Computed values

trigonal TiZrS2Se2 (P-3m1) (external pressure of 6 GPa) was studied in HSE06+D3(BJ), where its calculated bandgap energy equals 0.00 eV.
Within GGA-PBEsol, Sr2YAgSe4 (P2/m) is found to have a bulk modulus B of 56 GPa.
Within r²SCAN, Ga2AlBN4 (P-42m) is found to have an E_f of -0.88 eV/atom.
BeCdSe2 (P-4m2) was studied in mTASK, where its calculated minimum direct band gap equals 3.261 eV.
Within r²SCAN, orthorhombic PdPtGeSi (Pmc21) is found to have an E_f of -0.51 eV/atom.
Be3Zn2SeTe4 (R3m) was studied in GGA-PBEsol, where its E_f equals -0.42 eV/atom.
Within PBEsol+D3(BJ), In (I4/mmm) is found to have an electronic density of states near the Fermi level (within about 0.2 eV) of 0.419 states/eV per atom, a mean Fermi velocity ⟨v_F⟩ of 15.74 10⁵ m/s, a direction-averaged ω_p of 11.03 eV, an in-plane Drude plasma frequency of 10.85 eV, an intraband plasma energy for polarisation parallel to the c axis of 11.38 eV and a direction-averaged ρλ of 6.720 10⁻¹⁶ Ω m². In experiments on it, the plasma energy is 10.9 eV (unrestricted Drude plus two-Lorentz fit).
Within r2SCAN+D4, rhombohedral Te2P2S (R-3m) is found to have a m_e* of 0.10 mₑ.
MgTiPt6 (P4/mmm) was studied in HSE, where its minimum optical phonon frequency ω_min at the Γ point (imaginary modes negative) equals 89.25 cm⁻¹.
Within r²SCAN, rhombohedral BaMgS2O8 (R-3) (-1.2% (10-10) biaxial strain) is found to have a static relative permittivity of 7.2.
Within BEEF-vdW, VIr2Rh (P4/mmm) (+1% biaxial strain in the (110) plane) is found to have a minimum optical phonon frequency ω_min at the Γ point (imaginary modes negative) of 102.3 cm⁻¹.
hexagonal HgZnSSe (P63mc) was studied in LDA, where its bulk modulus B equals 70 GPa.
cubic HfIr3 (Pm-3m) (external pressure of 2 GPa) was studied in HSE, where its calculated bandgap energy equals 0.00 eV.
orthorhombic CsKGaCl5 (Imm2) was studied in BLYP, where its V/N equals 38.7 Å³/atom.
rhombohedral InSb3SeTe5 (R3m) was studied in rVV10 (remark: without LO-TO splitting), where its highest Γ-point phonon frequency equals 161 cm⁻¹.
tetragonal W4Ru (I4/mmm) was studied in MACE-MPA-0 (machine-learned potential), where its elastic stiffness constant C44 equals 119.3 GPa, its isotropic Poisson ratio (VRH) equals 0.356, its longitudinal sound velocity v_l (polycrystalline) equals 4.855 km s⁻¹, its shear sound speed (polycrystalline) equals 2.296 km s⁻¹ and its θ_D from the mean sound velocity equals 308.5 K.